First-principles data

Q: What does DFT (PBEsol) give for orthorhombic PdGe?
A: The electronic density of states near the Fermi level (within about 0.2 eV) is 0.290 states/eV per atom.

Q: What does DFT (PBEsol) give for a monoclinic Rh₅Ir(100) slab (No. 12) (13.3-Å-thick slab) (remark: doubtful: it includes the strain energy of another functional's geometry)?
A: The surface formation energy is 2.44 J/m2.

Q: What does DFT (PBE) give for trigonal ZnCd₂Te₃ (No. 156)?
A: The a is 4.574 Å, the lattice constant c is 11.25 Å, the mass per unit volume is 5.483 g/cm³, the average nearest-neighbour interatomic distance is 2.770 Å and the shortest nearest-neighbor distance is 2.675 Å.

Q: What does rVV10 give for a 2D sheet of rhombohedral Sc₂Se₂Te (No. 166) (3-layer)?
A: The ionization potential is 5.76 eV.

Task: estimate the PBE+D3(BJ) result for trigonal ZrTe₂ (No. 164) (ε_biaxial = +1%, strain plane (0001)).
Answer: electronic density of states near the Fermi level (within about 0.4 eV) 0.333 states/eV per atom

Task: estimate the revPBE+D3(BJ) result for a 2D sheet of tetragonal SnPbO₂ (No. 129) (1 monolayer) (remark: doubtful).
Answer: ionization potential 3.95 eV

Task: estimate the DFT (LDA) result for a neutral gallium interstitial in monoclinic Al₄GaInN₆ (No. 8) (24-atom host supercell).
Answer: total magnetic moment per cell 0.996 μ_B and largest atomic spin magnetic moment 0.321 μ_B

Q: What does DFT (PBEsol) give for a rhombohedral SnCdTe₃(112̄0) slab (No. 160) (4.4-Å-thick slab)?
A: The conduction band minimum below the vacuum level is 3.91 eV.

Task: estimate the DFT (PBEsol) result for an orthorhombic Al₂InScN₄(110) slab (No. 74) (4.3-Å-thick slab).
Answer: average nearest-neighbour interatomic distance 2.064 Å, slab thickness between the outermost nuclei 2.383 Å and shortest nearest-neighbor distance 2.000 Å

Task: estimate the SevenNet-l3i5 (machine-learned potential) result for a neutral oxygen interstitial defect in trigonal SnGeSi (No. 156) (relative to the pure elements, supercell of 24 atoms).
Answer: formation enthalpy -1.81 eV

Q: What does DFT (PBE) give for monoclinic CoFe₃Al (No. 8)?
A: The mass per unit volume is 7.138 g/cm³, the average nearest-neighbour interatomic distance is 2.457 Å, the avg. distance from Fe to its 8 NNs is 2.473 Å and the avg. distance from Al to its 8 NNs is 2.537 Å.

Task: estimate the PBE+D3(BJ) result for a sheet of GaS (R-3m) (1 layer).
Answer: conduction band minimum below the vacuum level 3.84 eV

Q: What does DFT (PBE) give for an orthorhombic Ni₃Fe₂(001) slab (No. 71) (12.7-Å-thick slab)?
A: The magnetization M is 1.51 μB per atom.

Task: estimate the DFT (PBEsol) result for α-GeTe (No. 160) (ε_biaxial = -1.5%, strain plane (0001)).
Answer: a 4.100 Å and lattice constant c 10.56 Å
As measured, unstrained GeTe (R3m) has a = 4.162, c = 10.672 Å (polycrystal, 295 K, XRD).

Q: What does MACE-MPA-0 (machine-learned potential) give for LaNiSnH2 (P63/mmc)?
A: The mean atomic volume is 14.9 Å^3/atom.

Task: estimate the DFT (r2SCAN) result for a trigonal Ga₂InAsSb₂(112̄0) slab (No. 156) (8.8-Å-thick slab).
Answer: conduction band minimum below the vacuum level 3.93 eV

Task: estimate the HSE03 result for tetragonal GaIn₂As₃ (No. 119).
Answer: computed band-gap energy 0.44 eV

Task: estimate the DFT (LDA) result for a monoclinic Sn₃Cu₂Au(110) slab (No. 12) (8.2-Å-thick slab).
Answer: vacuum work function 4.51 eV

Q: What does DFT (r2SCAN) give for a tetragonal NiPtSi(100) slab (No. 119) (9.7-Å-thick slab) (remark: doubtful: it includes the strain energy of another functional's geometry)?
A: The surface formation energy is 1.62 J/m2.

Q: What does DFT (PBEsol) give for a neutral vacant scandium site in tetragonal InScYN₃ (No. 107) (relative to the pure elements, supercell of 30 atoms)?
A: The formation enthalpy is 8.92 eV.

Q: What does EAM (force field) give for orthorhombic Cu₅PtNi₂Co₄ (No. 25)?
A: The isotropic shear modulus μ (Hill approximation) is 60.12 GPa, the VRH Young's modulus is 159.8 GPa, the Γ-point frequency of the computational cell's topmost phonon branch is 298.4 cm-1, the energy relative to the composition-weighted average of Co₄Ni₃Cu₅ and Co₄Pt₃Cu₅ in their Pmm2 forms is -7.597 meV/atom, the VRH Poisson's ratio is 0.329 and the polycrystalline longitudinal elastic wave velocity v_l is 4.757 km s⁻¹.

Q: What does AM05 give for cubic GaF₃ (No. 221)?
A: The mean atomic volume is 13.5 Å^3/atom.
Measurements on GaF3 (R-3c) find a volume of 11.77 Å³/atom (293 K, diffraction).

Task: estimate the PBE+D3(BJ) result for a 2D sheet of monoclinic Sn₄HfS₁₀ (No. 12) (2-layer) (remark: doubtful: the k-mesh, or the interpolation on it, may be too coarse).
Answer: conduction band minimum below the vacuum level 5.55 eV

Q: What does DFT (PBE) give for cubic ordered PbSe₀.₂₅S₀.₇₅ (No. 221)?
A: The mean atomic volume is 28.2 Å^3/atom.